When Ca2Pb4Te2Se3S (Pmmm) is calculated with DFT-PBEsol, the formation energy per atom is -0.92 eV atom⁻¹.
When Sc3FeGa3Sn2 (P-62m, #189) is calculated with BEEF-vdW (remark: doubtful: it includes the strain energy of another functional's geometry), the formation energy per atom is -0.43 eV atom⁻¹.
We ran DFT-r2SCAN on Ta3VW2 (P4/mmm, #123) and found that its formation energy per atom is -0.05 eV atom⁻¹.
When SrCa4Ag2 (P21/m) is calculated with DFT-HSE06 (remark: doubtful: it includes the strain energy of another functional's geometry), the formation energy per atom is -0.14 eV atom⁻¹.
We ran DFT-PBEsol on Ta3NbC5 (Cm, #8) and found that its formation energy per atom is -0.13 eV atom⁻¹.
We ran DFT-HSE06 on Ra2IBr7 (P1, #1) (remark: doubtful: it includes the strain energy of another functional's geometry) and found that its formation energy per atom is -1.47 eV atom⁻¹.
When Ta2NbMoTe8 (Imm2, #44) is calculated with DFT (LDA) (remark: doubtful: it includes the strain energy of another functional's geometry), the formation energy per atom is -0.29 eV atom⁻¹.
We ran optPBE-vdW on Pd5Cu2Sb (I4/mmm, #139) (remark: doubtful: it includes the strain energy of another functional's geometry) and found that its formation energy per atom is -0.23 eV atom⁻¹.
We ran DFT-PBEsol on Nb5Ru3 (P4/mmm) and found that its formation energy per atom is -0.15 eV atom⁻¹.
When Cu2Zn3HgB2Se8 (C2) is calculated with DFT-r2SCAN, the formation energy per atom is -0.42 eV atom⁻¹.
We ran optB88-vdW on MgAg2SiS4 (I-42m) and found that its formation energy per atom is -0.83 eV atom⁻¹.
We ran BEEF-vdW on BaPt4Al4 (I4/m, #87) (remark: doubtful: it includes the strain energy of another functional's geometry) and found that its formation energy per atom is -0.92 eV atom⁻¹.
When Y4Cd4Al3Ga (Imm2, #44) is calculated with DFT-r2SCAN, the formation energy per atom is -0.47 eV atom⁻¹.
We ran DFT-r2SCAN on Ir7Ga (Fm-3m, #225) and found that its formation energy per atom is -0.09 eV atom⁻¹.
We ran DFT-r2SCAN on tungsten(VI) oxide (P4/nmm, #129) and found that its formation energy per atom is -2.30 eV atom⁻¹. Experiment gives WO3 (monoclinic, P21/c) a formation enthalpy of -842.7 kJ/mol, or -2.184 eV/atom (298 K).
When Zr3TaTe8 (R-3m, #166) is calculated with HSE06+D3(BJ) (remark: doubtful: it includes the strain energy of another functional's geometry), the formation energy per atom is -0.82 eV atom⁻¹.
When CsCl-type ScIr is calculated with PET-OMAD-S (machine-learned potential), the formation energy per atom is -1.01 eV atom⁻¹. Experiment gives it a formation enthalpy of -180 kJ/mol (give or take 0.031, by direct synthesis calorimetry).
When Ru6NiCu2Al5 (P4mm, #99) is calculated with PET-OMat-S (machine-learned potential), the formation energy per atom is -0.32 eV atom⁻¹.
We ran SevenNet-l3i5 (machine-learned potential) on Cs2AlH4F (P4/mmm, #123) and found that its formation energy per atom is -0.78 eV atom⁻¹.
We ran PET-OMat-S (machine-learned potential) on Mn3FeZn2Al2 (Fmmm, #69) and found that its formation energy per atom is -0.14 eV atom⁻¹.
We ran DFT-r2SCAN on Sn3Pb5S2Se4Te2 (I4/mmm, #139) and found that its formation energy per atom is -0.50 eV atom⁻¹.
We ran DFT-PBEsol on BaGa (I4/mmm, #139) and found that its formation energy per atom is -0.38 eV atom⁻¹.
When Y2Pt2Ga (P4/mbm) is calculated with DFT-r2SCAN, the formation energy per atom is -1.13 eV atom⁻¹.
We ran DFT-HSE06 on Mn4AlZn3 (I4/mmm) and found that its formation energy per atom is -0.07 eV atom⁻¹.